DFT results

Calculations on BiSi3 (Im-3m) with r²SCAN yield a V/N of 20.9 Å3/atom. With PBE+D3(BJ), we obtain for InB5N6 (R32) a V/N of 10.1 Å3/atom. With PET-MAD-S 1.6 (machine-learned potential), we obtain for W2MoN3 (P-6m2) a V/N of 10.1 Å3/atom. Calculations on TaMo3S5Se3 (P3m1) (biaxial ε_∥ = +2%, (0001) plane) with PET-OMat-S+D3(BJ) (machine-learned potential) yield a V/N of 19.2 Å3/atom. Calculations on V3WO8 (Cmmm) with GGA-PBEsol yield a V/N of 10.1 Å3/atom. With optB88-vdW, we obtain for Cu2NiSn (Fm-3m) a V/N of 14.1 Å3/atom. As measured, Cu2NiSn (Fm-3m) has a volume of 13.26 Å³/atom (diffraction). With DFT-LDA, we obtain for ordered In0.5Ga0.5Sb (P3m1) a V/N of 30.7 Å3/atom. Calculations on Cu (Fm-3m) (at 6 gigapascals) with PET-OMAD-S (machine-learned potential) yield a V/N of 10.9 Å3/atom. Experimentally, Cu (Fm-3m) at ambient pressure has a volume of 11.81 Å³/atom (diffraction). With vdW-DF-cx, we obtain for YSc6InN8 (Cmmm) (+4.5% biaxial strain in the (001) plane) a V/N of 12.7 Å3/atom. With GGA-PBE, we obtain for CoAg2Al5 (P-3m1) (-0.8% uniaxial deformation along [0001]) a V/N of 15.6 Å3/atom. With MACE-MPA-0 (machine-learned potential), we obtain for InGaAsSb (Pmm2) a V/N of 29.8 Å3/atom. Calculations on YbC6 (P63/mmc) (-2.25% biaxial strain in the (0001) plane) with r²SCAN yield a V/N of 10.0 Å3/atom.